r²SCAN+rVV10 predicts that Hf0.5Zr0.5O2:Dy (Pca2₁, 6.25% cation-site substitution, 1.56% of O sites vacant for charge balance) (fully relaxed, single Hf15Zr15Dy2O63 SQS) (remark: not checked against measurements) has a lattice parameter a of 5.265 Å, a unit-cell parameter b of 5.056 Å and a c-axis lattice constant of 5.092 Å.
DFT-r2SCAN gives polar orthorhombic (Pca21) ZrO2 with Mg on 3.12% of the cation sites and Ta on 6.25% of the cation sites (fully relaxed, single Zr29Ta2MgO64 SQS) (remark: not checked against measurements) a lattice parameter a of 5.277 Å, a unit-cell parameter b of 5.055 Å and a c-axis lattice constant of 5.086 Å.
DFT-PBEsol gives tetragonal InCuPt2 [P4/mmm, no. 123] a lattice parameter a of 4.009 Å and a c lattice constant of 3.775 Å.
DFT (LDA) predicts that a (111)-stacked superlattice of perovskite-structured SrTiO3 and BaTiO3 (alternating layers 3 and 1 cation planes thick, no external stress, P1 structure, pseudocubic setting with a ≤ b ≤ c) (remark: not checked against measurements) has a lattice parameter a of 3.877 Å, a b lattice parameter of 3.879 Å, a c lattice parameter of 3.880 Å, a V per formula unit of 58.35 Å3, a mean interoctahedral B–X–B bond angle of 175.1 ° and a max. cell-angle deviation from 90° of 0.1 °.
DFT-r2SCAN predicts that orthorhombic Pb5Ba3 [Cmcm, no. 63] (lattice parameters b < a < c) has a lattice parameter a of 11.304 Å, a b-axis lattice constant of 9.237 Å and a c lattice constant of 11.458 Å. Measurements on Pb5Ba3 (Cmcm) find a = 11.154, b = 9.053, c = 11.38 Å (on the paper's own axes).
DFT (LDA) gives polar orthorhombic (Pca21) HfO2 with Ca on 3.12% of the cation sites and compensating vacancies on 1.56% of the O sites ((001) film at -3% biaxial strain, one quasi-random Hf31CaO63 cell) (remark: not checked against measurements) a lattice parameter a of 5.030 Å, a unit-cell parameter b of 4.831 Å and a c-axis lattice constant of 5.129 Å.
DFT (LDA) gives Ruddlesden-Popper Sr3Ti2O7 ((001) film at +3% biaxial strain, space group Cmc21, the ideal Ruddlesden-Popper cell's axes a ≤ b) (remark: not checked against measurements) a lattice parameter a of 3.965 Å, a b lattice parameter of 3.965 Å, a c lattice parameter of 19.591 Å, a V per formula unit of 154.01 Å3 and a mean interoctahedral B–X–B bond angle of 171.6 °.
DFT-r2SCAN predicts that rhombohedral Mg2BaLi2Si2 [R-3m, no. 166] has a unit-cell parameter a referred to hexagonal axes of 4.568 Å and a c (hexagonal axes) of 26.180 Å.
r²SCAN+rVV10 gives wurtzite Al0.500Sc0.250Y0.250N, 180° domain wall, (11-20) wall plane (inversion domain boundary of armchair type, one random atomic arrangement on 240 sites, no configurational averaging) a monodomain lattice parameter a of 3.421 Å and a c-axis lattice parameter (single domain) of 5.069 Å.
DFT-r2SCAN predicts that Mo3Re2C [P4132] has a lattice parameter a of 6.901 Å. In experiments on it, a = 6.86 Å (X-ray diffraction).
DFT-r2SCAN gives wurtzite GaN with substitutional Be (2.08% of cations) and substitutional O (2.08% of anions) (fully relaxed, single Ga47BeN47O SQS) (remark: not checked against measurements) a lattice parameter a of 3.179 Å and a c-axis lattice constant of 5.171 Å.
r²SCAN+rVV10 predicts that rutile TiO2 ((110) film clamped to the lattice of RuO2, space group Cmm2, the ideal rutile cell's axes a ≤ b) (remark: not checked against measurements) has a lattice parameter a of 4.498 Å, a b lattice parameter of 4.498 Å, a c lattice parameter of 3.106 Å, a V per formula unit of 31.42 Å3 and a max. cell-angle deviation from 90° of 0.8 °.
DFT-r2SCAN gives LuCuAs2 [P4/nmm] a lattice parameter a of 3.832 Å and a c lattice constant of 9.737 Å.
DFT-r2SCAN predicts that hexagonal Pd2Si [P-62m, no. 189] has a lattice parameter a of 6.475 Å and a c lattice constant of 3.509 Å. As measured, Pd2Si (P-62m) has a = 6.497 Å (Fe2P type (C22), Pd-rich limit).
DFT-r2SCAN predicts that polar orthorhombic (Pca21) ZrO2 with Zn on 3.12% of the cation sites and compensating vacancies on 1.56% of the O sites ((111) film at 0% biaxial strain, one quasi-random Zr31ZnO63 cell) (remark: not checked against measurements) has a lattice parameter a of 5.287 Å, a unit-cell parameter b of 5.072 Å and a c-axis lattice constant of 5.107 Å.
DFT-PBEsol predicts that polar orthorhombic (Pca21) ZrO2 with Lu on 6.25% of the cation sites and compensating vacancies on 1.56% of the O sites ((001) film at 0% biaxial strain, one quasi-random Zr30Lu2O63 cell) (remark: not checked against measurements) has a lattice parameter a of 5.261 Å, a unit-cell parameter b of 5.061 Å and a c-axis lattice constant of 5.094 Å.
DFT-HSE06 predicts that polar orthorhombic (Pca21) ZrO2 with Lu on 6.25% of the cation sites and Nb on 6.25% of the cation sites (stress-free, one quasi-random Zr28Lu2Nb2O64 cell) (remark: not checked against measurements) has a lattice parameter a of 5.271 Å, a unit-cell parameter b of 5.059 Å and a c-axis lattice constant of 5.086 Å.
r²SCAN+rVV10 predicts that perovskite-structured CdZrO3 (fully relaxed, R3c, pseudocubic setting, a ≤ b ≤ c) has a lattice parameter a of 4.012 Å, a b lattice parameter of 4.012 Å, a c lattice parameter of 4.012 Å and a V per formula unit of 64.43 Å3.
DFT (LDA) predicts that Ruddlesden-Popper Sr2TiO4 with 1 La for Sr and 1 Al for Ti in 4 formula units (lowest arrangement found, stress-free, space group Pmm2, the ideal Ruddlesden-Popper cell's axes a ≤ b) (remark: not checked against measurements) has a lattice parameter a of 3.803 Å, a b lattice parameter of 3.803 Å, a c lattice parameter of 12.375 Å, a V per formula unit of 89.47 Å3, a mean interoctahedral B–X–B bond angle of 177.0 ° and a max. cell-angle deviation from 90° of 0.1 °.
r²SCAN+rVV10 predicts that Ruddlesden-Popper Ba2SnO4 (stress-free, space group I4/mmm, the ideal Ruddlesden-Popper cell's axes a ≤ b) has a lattice parameter a of 4.144 Å, a b lattice parameter of 4.144 Å, a c lattice parameter of 13.277 Å and a V per formula unit of 113.98 Å3.
DFT (LDA) predicts that GaN (wurtzite), In content 41.7% of cation sites (fully relaxed, single Ga28In20N48 SQS) (remark: not checked against measurements) has a lattice parameter a of 3.297 Å and a c-axis lattice constant of 5.358 Å.
DFT-PBEsol gives perovskite-structured BaSnO3 (fully relaxed, I4/mcm, pseudocubic setting, a ≤ b ≤ c) (remark: its symmetry isn't settled) a lattice parameter a of 4.119 Å, a b lattice parameter of 4.119 Å, a c lattice parameter of 4.130 Å and a V per formula unit of 70.06 Å3.
r²SCAN+rVV10 gives wurtzite AlN co-doped with Ca (16.7% of cation sites) and Hf (16.7% of cation sites) ((0001) thin film under +3% biaxial strain, one quasirandom Al32Ca8Hf8N48 supercell) (remark: not checked against measurements) a lattice parameter a of 3.397 Å and a c-axis lattice constant of 4.970 Å.
DFT-r2SCAN gives Hf0.5Zr0.5O2:Gd (Pca2₁, 12.5% cation-site substitution, 3.12% of O sites vacant for charge balance) ((111) thin film under 0% biaxial strain, one quasirandom Hf14Zr14Gd4O62 supercell) (remark: not checked against measurements) a lattice parameter a of 5.278 Å, a unit-cell parameter b of 5.107 Å and a c-axis lattice constant of 5.158 Å.